Q: What does r²SCAN give for Cs₃CaMg₂Br₉ in P3̄m1, trigonal?
A: The r2SCAN gap without SOC is 4.36 eV.

Task: estimate the r²SCAN result for Swarts reagent in P2₁2₁2₁, orthorhombic.
Answer: r2SCAN gap without SOC 5.24 eV
In the lab, SbF3 (Ama2) shows an optical gap of 4.3 eV (UV-vis-NIR absorption edge).